Calculated properties

GW (G0W0 from HSE06) run on rutile tin(IV) oxide finished: calculated band gap = 3.49 eV; vs measured: band gap = 3.54 eV (tetragonal, 300 K)
HSE06 run on AgZnGaS3 (Cm), +2% biaxial strain in the (001) plane, other dimensions held finished: calculated band gap = 1.79 eV
PBEsol run on rock-salt CaO (Fm-3m), -2.4% biaxial strain in the (110) plane finished: calculated band gap = 3.41 eV; vs measured: unstrained CaO (rocksalt, Fm-3m): band gap = 6.9 eV
HSE06 run on Mg3Pd4Pb2 (No. 164) finished: calculated band gap = 0.00 eV
HSE06+D3 run on ZrPtS4 (No. 10), -1% [001] uniaxial strain finished: calculated band gap = 1.41 eV
DD-r2SCANH run on rhombohedral perovskite BiAlO3 finished: calculated band gap = 4.59 eV
HSE06 run on Mo2RhAl (No. 123) finished: calculated band gap = 0.00 eV
SCAN+rVV10 run on B6As5Sb (Cm), +2% biaxial strain in the (001) plane finished: calculated band gap = 0.83 eV
HSE12s run on WC-type ruthenium monoboride, pressurized to 3 GPa finished: calculated band gap = 0.00 eV
HSE06 run on Sn2TiO4 (No. 135), -3% [110] uniaxial strain finished: calculated band gap = 1.90 eV; vs measured: unstrained Sn2TiO4 (P42/mbc): band gap = 1.5 eV (powder, surface photovoltage spectroscopy)
HSE06 run on K4ThSe4 (No. 12) finished: calculated band gap = 2.71 eV
GW (G0W0 from HSE06) run on B4P3As (No. 121) finished: calculated band gap = 2.14 eV
LDA run on MgY2Se4 (No. 82) finished: calculated band gap = 2.14 eV
LAK run on Mg7Sn (No. 187) finished: calculated band gap = 0.00 eV
HSE06 run on Pd2CuGe (No. 225) finished: calculated band gap = 0.00 eV
LDA run on elemental selenium (No. 2), pressurized to 1 GPa finished: calculated band gap = 0.52 eV; vs measured: Se (P3121) at ambient pressure: band gap = 1.74 eV